{"formula": "BiTeS", "sg": "C2/m, #12", "xc": "r2SCAN+rVV10", "mass density [g/cm^3]": 6.71, "energy relative to the most stable decomposition products [meV atom⁻¹]": 53, "cohesive energy [eV per atom]": 2.99, "DOS at EF [per eV per atom]": 0.05}
{"formula": "NbAl3(111) slab", "sg": "Pm-3m, #221", "xc": "r2SCAN", "electron work function [eV]": 4.5, "experimental value": "NbAl3 (I4/mmm): work function 3.42 eV"}
{"formula": "SrTm2O4", "sg": "Pnma", "xc": "HSE06", "remark": "4f levels left out", "calculated bandgap [eV]": 5.4}
{"formula": "orthorhombic Ni4Nb2O9", "sg": "Pbcn, #60", "case": "neutral vacant oxygen site (Va_O), O-rich growth conditions", "xc": "r2SCAN", "E_f [eV]": 4.6}
{"formula": "ordered Ta0.2Nb0.8C", "sg": "Immm, #71", "xc": "r2SCAN", "formation energy from the elements [eV per atom]": -0.6}
{"formula": "Zr6Ru7Ga17", "sg": "Fm-3m, #225", "xc": "r2SCAN", "mass density [g/cm^3]": 8.55, "energy relative to the most stable decomposition products [meV atom⁻¹]": -7, "DOS at EF [per eV per atom]": 0.31}
{"formula": "Hf23TiN12", "sg": "Pmm2, #25", "xc": "r2SCAN", "mass density [g/cm^3]": 13.07, "energy relative to the most stable decomposition products [meV atom⁻¹]": 19, "cohesive energy [eV per atom]": 7.14, "DOS at EF [per eV per atom]": 0.42}
{"formula": "Ca2BeP2(011) slab", "sg": "Cmc21, #36", "xc": "r2SCAN", "remark": "may be polar", "surface formation energy [J/m^2]": 0.9}
{"formula": "CsAsSe3", "sg": "P21, #4", "xc": "r2SCAN+rVV10", "magnetization M [μB/atom]": 0.0}
{"formula": "Nd3TaO7", "sg": "C2221", "case": "Ca on Nd's site", "xc": "r2SCAN, against HSE06's band edges", "remark": "4f levels left out", "donor ionisation energy (EC − ED) [eV]": 4.25, "distance of the deepest charge transition level from the closer band edge [eV]": 0.89, "acceptor energy level EA measured from the top of the valence band [eV]": 0.89}
{"formula": "Bi4As3Se", "sg": "Pm", "case": "(110) surface", "xc": "r2SCAN+rVV10", "surface formation energy [J/m^2]": 0.4}
{"formula": "In8As7PS32", "sg": "I-4", "xc": "HSEsol", "mean atomic volume [Å^3/atom]": 25}
{"formula": "Pb7Ti12SnO32", "sg": "Cm, #8", "xc": "HSE06+D3", "calculated bandgap [eV]": 2.6}
{"formula": "Tm3Ru2Cd", "sg": "P4/mmm, #123", "xc": "r2SCAN", "remark": "4f moments left out", "magnetization M [μB/atom]": 0.0}
{"formula": "KTa2S4(010) slab", "sg": "Imm2, #44", "xc": "r2SCAN+rVV10", "electron work function [eV]": 0.8}
{"formula": "La2N(0001) slab", "sg": "R-3m, #166", "xc": "PBEsol", "electron work function [eV]": 3.4}
{"formula": "Y15Ge16VO56", "sg": "Cm, #8", "xc": "r2SCAN", "mean atomic volume [Å^3/atom]": 11}
{"formula": "CaPt2Zn2", "sg": "I4/mmm", "xc": "r2SCAN+rVV10", "compression modulus [GPa]": 109}
{"formula": "TbMg4O(BO3)3", "sg": "Cm, #8", "xc": "PBE0", "remark": "4f moments left out", "magnetization M [μB/atom]": 0.0}
{"formula": "Tb2MgGa2", "sg": "P4/mbm", "case": "(301) surface", "xc": "r2SCAN", "electron work function [eV]": 3.5}
{"formula": "Mg16Ga8SbP7N32(100) slab", "sg": "Cm, #8", "xc": "r2SCAN", "surface formation energy [J/m^2]": 1.5}
{"formula": "LiNiBO3", "sg": "C2/c, #15", "xc": "r2SCAN+U", "compression modulus [GPa]": 107}
{"formula": "tetragonal AgGaS2", "xc": "HSE06", "hole Fermi surface complexity factor (HSE06)": 1.2, "smallest eigenvalue of the HSE06 hole effective mass tensor [m_e]": 0.69, "mh* in the heaviest direction (HSE06) [m_e]": 1.23, "HSE06 minimum direct VB1–VB2 splitting near the VBM [eV]": 0.20, "assured hole complexity factor calculated with the HSE06 hybrid functional": 1.2, "assured DOS mass md* for holes from HSE06 [m_e]": 1.13}
{"formula": "CrVO4-III", "case": "start: r²SCAN", "xc": "G0W0@r2SCAN", "fundamental gap from single-shot GW on top of r²SCAN [eV]": 3.11, "minimum spin-conserving direct band gap (r2SCAN+G0W0) [eV]": 3.25, "CBM spin splitting (G0W0, r²SCAN starting point) [eV]": 0.00, "exchange splitting of the valence band maximum from G₀W₀ on top of r²SCAN [eV]": 0.00, "experimental value": "optical gap 2.62 eV (from a Tauc plot for direct transitions, at room temperature, by optical absorption, on a pressed polycrystalline pellet)"}